DFT results

formula & symmetry & case & theory & result & experiment \\
\hline
Ca₂Sr₂SiGe & P4̄m2, #115 & - & GGA-PBEsol & C33 74.65 GPa; C44 14.68 GPa; ν_VRH 0.256; polycrystalline longitudinal elastic wave velocity v_l 4.494 km/s; shear sound speed (polycrystalline) 2.576 km/s; Debye temperature from elastic constants 265.6 K & - \\
CaAl₂SnO₆ & P3̄m1, #164 & - & HSE06+D3 & C33 269.8 GPa; C44 108.1 GPa; ν_VRH 0.331 & - \\
ZrTlAl₂ & P4/mmm, #123 & - & vdW-DF2 & C33 95.67 GPa; C44 21.89 GPa; ν_VRH 0.375 & - \\
TaW₆Al & R3̄m, #166 & - & GGA-PBEsol & C33 458.2 GPa; C44 93.70 GPa; ν_VRH 0.326; polycrystalline longitudinal elastic wave velocity v_l 4.932 km/s; shear sound speed (polycrystalline) 2.509 km/s; Debye temperature from elastic constants 333.9 K & - \\
Ba₂Ag₄InSn₃ & P4̄m2, #115 & - & GGA-PBEsol & C33 86.69 GPa; C44 12.11 GPa; ν_VRH 0.362; polycrystalline longitudinal elastic wave velocity v_l 3.269 km/s; shear sound speed (polycrystalline) 1.522 km/s; Debye temperature from elastic constants 172.8 K & - \\
KVSe₂ & P6₃/mmc, #194 & lattice parameters set to KNbSe₂ values & DFT-LDA & C33 113.6 GPa; C44 33.53 GPa; ν_VRH 0.201; polycrystalline longitudinal elastic wave velocity v_l 4.471 km/s; shear sound speed (polycrystalline) 2.736 km/s; Debye temperature from elastic constants 323.5 K & - \\
Zr3Ti3Sn2Si & P-62m & - & GGA-PBEsol & C33 162.3 GPa; C44 91.84 GPa; ν_VRH 0.265; polycrystalline longitudinal elastic wave velocity v_l 5.777 km/s; shear sound speed (polycrystalline) 3.267 km/s; Debye temperature from elastic constants 403.5 K & - \\
Nb10Pb7 & P-31m & - & GGA-PBEsol & C33 133.5 GPa; C44 57.13 GPa; ν_VRH 0.326; polycrystalline longitudinal elastic wave velocity v_l 3.965 km/s; shear sound speed (polycrystalline) 2.015 km/s; Debye temperature from elastic constants 245.2 K & - \\
Zr₆CSb & R3̄, #148 & - & HSE & C33 208.6 GPa; C44 59.12 GPa; ν_VRH 0.275; polycrystalline longitudinal elastic wave velocity v_l 5.421 km/s; shear sound speed (polycrystalline) 3.020 km/s; Debye temperature from elastic constants 363.8 K & - \\
Al6N5P & R3 & - & HSE & C33 326.1 GPa; C44 91.65 GPa; ν_VRH 0.256; estimated Vickers hardness (empirical correlation) 15.64 GPa; polycrystalline longitudinal elastic wave velocity v_l 10.07 km/s; shear sound speed (polycrystalline) 5.771 km/s & - \\
In₃GaP₄ & I4̄2m, #121 & - & GGA-PBEsol & C33 102.2 GPa; C44 47.89 GPa; ν_VRH 0.280; estimated Vickers hardness (empirical correlation) 5.481 GPa; polycrystalline longitudinal elastic wave velocity v_l 5.051 km/s; shear sound speed (polycrystalline) 2.790 km/s & - \\
YAgTe₂ & P3̄m1, #164 & - & r²SCAN & C33 84.70 GPa; C44 14.88 GPa; ν_VRH 0.338; polycrystalline longitudinal elastic wave velocity v_l 3.422 km/s; shear sound speed (polycrystalline) 1.692 km/s; Debye temperature from elastic constants 184.3 K & - \\
W2RuNi2Si4 & P3m1 & - & r²SCAN & C33 292.1 GPa; C44 77.27 GPa; ν_VRH 0.332; polycrystalline longitudinal elastic wave velocity v_l 5.793 km/s; shear sound speed (polycrystalline) 2.906 km/s; Debye temperature from elastic constants 396.1 K & - \\
Zr2Sn & P63/mmc & - & GGA-PBEsol & C33 242.7 GPa; C44 48.24 GPa; ν_VRH 0.284; polycrystalline longitudinal elastic wave velocity v_l 5.008 km/s; shear sound speed (polycrystalline) 2.752 km/s; Debye temperature from elastic constants 328.9 K & - \\
Sr₂MgH₆ & P3̄m1, #164 & - & GGA-PBEsol & C33 97.95 GPa; C44 43.02 GPa; ν_VRH 0.172; polycrystalline longitudinal elastic wave velocity v_l 5.631 km/s; shear sound speed (polycrystalline) 3.545 km/s; Debye temperature from elastic constants 511.8 K & - \\
La₂Ni₂SnSiN₂ & P4mm, #99 & - & HSE & C33 241.6 GPa; C44 77.88 GPa; ν_VRH 0.310; polycrystalline longitudinal elastic wave velocity v_l 5.330 km/s; shear sound speed (polycrystalline) 2.794 km/s; Debye temperature from elastic constants 365.7 K & - \\
VCrGaC & P3̄m1, #164 & - & r²SCAN & C33 343.5 GPa; C44 157.9 GPa; ν_VRH 0.225; polycrystalline longitudinal elastic wave velocity v_l 7.472 km/s; shear sound speed (polycrystalline) 4.453 km/s; Debye temperature from elastic constants 653.6 K & - \\
Cs₄KCuO₂S & P4/mmm, #123 & - & r²SCAN & C33 55.72 GPa; C44 5.38 GPa; ν_VRH 0.336; polycrystalline longitudinal elastic wave velocity v_l 3.010 km/s; shear sound speed (polycrystalline) 1.497 km/s; Debye temperature from elastic constants 154.6 K & - \\
ScNi₂InN & P4/mmm, #123 & - & GGA-PBEsol & C33 355.4 GPa; C44 37.54 GPa; ν_VRH 0.333; polycrystalline longitudinal elastic wave velocity v_l 5.593 km/s; shear sound speed (polycrystalline) 2.799 km/s; Debye temperature from elastic constants 395.0 K & - \\
InHBr2 & I4/mcm & - & HSE & C33 13.75 GPa; C44 4.45 GPa; ν_VRH 0.321; polycrystalline longitudinal elastic wave velocity v_l 2.301 km/s; shear sound speed (polycrystalline) 1.181 km/s; Debye temperature from elastic constants 128.7 K & - \\
tetragonal TlInSe₂ & I4/mcm, #140 & - & r²SCAN & C33 80.32 GPa; C44 11.70 GPa; ν_VRH 0.285; polycrystalline longitudinal elastic wave velocity v_l 2.611 km/s; shear sound speed (polycrystalline) 1.433 km/s; Debye temperature from elastic constants 155.0 K & C33 = 83.54 GPa (single crystal, ultrasonic pulse-echo overlap), C44 = 11.88 GPa (single crystal, ultrasonic pulse-echo overlap) \\
SrAgAl & P6̄2m, #189 & - & r²SCAN & C33 92.39 GPa; C44 32.16 GPa; ν_VRH 0.284; polycrystalline longitudinal elastic wave velocity v_l 3.873 km/s; shear sound speed (polycrystalline) 2.126 km/s; Debye temperature from elastic constants 241.6 K & - \\
V5Al2C3 & R-3m & - & GGA-PBEsol & C33 359.5 GPa; C44 166.2 GPa; ν_VRH 0.195; polycrystalline longitudinal elastic wave velocity v_l 8.823 km/s; shear sound speed (polycrystalline) 5.432 km/s; Debye temperature from elastic constants 799.9 K & - \\
CaPbTi₂O₆ & P4mm, #99 & - & GGA-PBEsol & C33 67.84 GPa; C44 41.76 GPa; ν_VRH 0.281; polycrystalline longitudinal elastic wave velocity v_l 5.189 km/s; shear sound speed (polycrystalline) 2.862 km/s; Debye temperature from elastic constants 413.9 K & - \\